DFT results

According to DFT (r2SCAN), the Ge_Sn defect in SnSb2Se2Te2 in R-3m, rhombohedral (1 out of 4) has a density of electronic states g(E) within roughly 0.4 eV on either side of the Fermi level of 0.384 states/eV per atom.
At the BLYP level, ferroelectric sodium nitrite (remark: doubtful: it includes the strain energy of another functional's geometry) shows a formation energy per atom of -0.95 eV per atom. In experiments on it, the formation enthalpy is -0.9312 eV/atom (298 K).
According to DFT-PBEsol, WMo4 in Fmmm has a volume per atom of 15.4 A^3/atom.
At the RPBE level, ordered Al0.5Ga0.5P in Pmmn, orthorhombic shows a density of electronic states g(E) within roughly 0.2 eV on either side of the Fermi level of 0.440 states/eV per atom.
At the DFT-PBEsol level, the Si_Al defect (site 1 of 3) in ordered In0.5Al1.5O3 in R3, rhombohedral (1 out of 12) shows a ΔE_sub of 2.87 eV.
According to vdW-DF-C09, c-boron phosphide has a volume per atom of 11.9 A^3/atom. Measurements on BP (F-43m) find a volume of 11.77 Å³/atom (diffraction).
At the vdW-DF-C09 level, a neutral Mo vacancy (site 2 of 2) in delta-MoN in P63mc (32-atom cell, N-rich) (remark: doubtful: it includes the strain energy of another functional's geometry) shows an E_form of -0.01 eV.
At the r2SCAN+D3(BJ)-ATM+SOC level, a 2D form of TaSe2 (tantalum diselenide) in P6_3/mmc, hexagonal (N = 5 layers) (remark: doubtful: it includes the strain energy of another functional's geometry) shows a cleaving energy of 0.31 J/m^2.
At the MACE-MPA-0 (machine-learned potential) level, PtNiGeSi in P2_1/m, monoclinic shows an isotropic shear modulus μ (Hill approximation) of 56.86 GPa and a Hill Young's modulus E_H of 151.0 GPa.
According to PBEsol+D3, a sheet of MgZnCl4 in C2/m (1 layer) has an effective mass of electrons of 1.97 m0.
At the DFT-PBE level, the (010) face of PdNiSi2 (palladium nickel silicide) in Pmc2_1, orthorhombic (d_slab = 11.7 Å) (remark: doubtful: it includes the strain energy of another functional's geometry) shows a surface energy σ of 1.74 J/m^2.
At the r2SCAN+rVV10 level, the (100) surface of TiAl4 in C2/m (10.8 Å film) shows a workfunction of 4.56 eV.
According to DFT-PBEsol, the neutral V_S defect (site 4 of 4) in Zn3S2Se in Cm, monoclinic (periodic cell with 36 atoms) has a mean outward relaxation of the nearest neighbours around the defect of -0.234 Å and a greatest distance moved by any host atom of 0.562 Å.
At the DFT-PBE level, the (100) face of SnO2 (stannic oxide) in I4/m, tetragonal (d_slab = 10.8 Å) shows an EA of 6.55 eV. Experiment gives SnO2 (P42/mnm) an electron affinity of 4.8 eV.
According to PBE+D3(BJ), a 2D form of CuI (copper iodide) in P3m1, trigonal (1 ML) has an effective mass of electrons of 0.35 m0.
According to MACE-MPA-0 (machine-learned potential), a neutral Hf-on-Nb antisite in HfTi2Nb2N5 in C2/m (30-atom cell, from the pure elements) has an E_form of -1.54 eV.
At the DFT (r2SCAN) level, the (11-20) surface of InGaP2 in P3m1 (6.0 Å film) shows an average nearest-neighbor distance ⟨d_NN⟩ of 2.381 Å, a film thickness t from the outermost nuclear positions of 4.537 Å and a shortest interatomic contact of 2.298 Å.
At the PET-OMAD-S (machine-learned potential) level, the ordered Si1.5Ge0.5C (100) surface in Imm2, orthorhombic (d_slab = 4.7 Å) shows a surface energy σ of 1.78 J/m^2.
According to r2SCAN+rVV10, PdTaNbS6 (palladium tantalum niobium sulfide) in Cm, monoclinic has a density of electronic states g(E) within roughly 0.2 eV on either side of the Fermi level of 0.120 states/eV per atom.
At the RPBE level, Ge2N2O in Cmc2_1, orthorhombic (remark: doubtful: it includes the strain energy of another functional's geometry) shows a formation energy per atom of -0.28 eV per atom.
According to DFT-PBE, the NbMoCN (11-20) surface in P6_3mc, hexagonal (d_slab = 5.9 Å) has a workfunction of 3.79 eV.
According to DFT-PBEsol, CoNi3O4 (cobalt nickel oxide) in P2/m, monoclinic has a maximum spin magnetic moment on a single atom of 2.292 μB.
According to DFT-PBEsol, a neutral O interstitial in wurtzite InN in P63mc (36-atom cell) has a greatest distance moved by any host atom of 0.545 Å.
At the DFT-PBE level, the ordered In0.5Ga0.5As (010) surface in Cm, monoclinic (d_slab = 8.4 Å) shows an average nearest-neighbor distance ⟨d_NN⟩ of 2.531 Å, a film thickness t from the outermost nuclear positions of 7.008 Å and a shortest interatomic contact of 2.468 Å.